First-principles data

Ba2CuTeO6 [No. 12] by revPBE+D3 → formation enthalpy -1.8 eV atom⁻¹
CoCO3 [R-3c] by MS2 → formation enthalpy -1.3 eV atom⁻¹ [lab value: formation enthalpy = -722.7 kJ/mol (powder, 298 K, tabulated standard enthalpy of formation)]